DFT results

Sc2NiInO6 [#146]; LDA+U; largest spin moment on one atom 2.132 μB
CuFeBr2I2 [#1], +2% biaxial (001) strain at constant perpendicular cell length; DFT (r2SCAN); largest spin moment on one atom 3.732 μB; energy relative to the unstrained cell 1.203 meV/atom; mean in-plane stress, positive in tension 0.264 GPa
MgV2ZrO6 [#146], FM ordering; WC; largest spin moment on one atom 1.760 μB
PbMn2Cl6 [#162], +2% [0001] uniaxial strain; DFT (PBEsol); largest spin moment on one atom 4.399 μB; magnetocrystalline anisotropy (positive for an easy axis) -0.044 meV/atom; magnetocrystalline anisotropy per volume (positive for an easy axis) -0.283 MJ/m³; orbital moment of the most magnetic element 0.005 μB; energy relative to the unstrained cell 0.705 meV/atom; uniaxial stress, positive in tension 0.522 GPa
Ba2WCuO6 [#139], +1% biaxial strain parallel to (001); hybrid DFT (HSE06); largest spin moment on one atom 0.781 μB
α-oxygen (O), C2/c before relaxation; PBEsol+SOC; largest spin moment on one atom 0.804 μB; largest orbital moment on one atom, in size 0.001 μB
LaCuF6 [#166]; PBEsol+SOC; largest spin moment on one atom 1.065 μB; largest orbital moment on one atom, in size 0.088 μB
rosiaite-type NiSb2O6, under an applied pressure of 1.5 GPa; DFT-LDA; largest spin moment on one atom 1.598 μB; vs experiment: NiSb2O6 (P42/mnm) at ambient pressure: ordered moment 1.6 μB (for Ni, 1.5 K, neutron powder diffraction)
WRhCoCu [#216], keeping the NbRhCoCu lattice; DFT (PBEsol); largest spin moment on one atom 0.666 μB
MgMnO3 [#63]; LDA+U (remark: not the ground state); largest spin moment on one atom 2.750 μB; vs experiment: MgMnO3 (R-3): ordered moment 2.527 μB (for Mn, 3 K, powder neutron diffraction)
Cu2CrGaO4 [#164], 120° spin spiral; DFT-LDA; largest spin moment on one atom 2.631 μB; energy relative to the parallel start -45.56 meV per Cr atom
Mn3As2O8 [#2]; r2SCAN+rVV10 (remark: not the ground state); largest spin moment on one atom 4.331 μB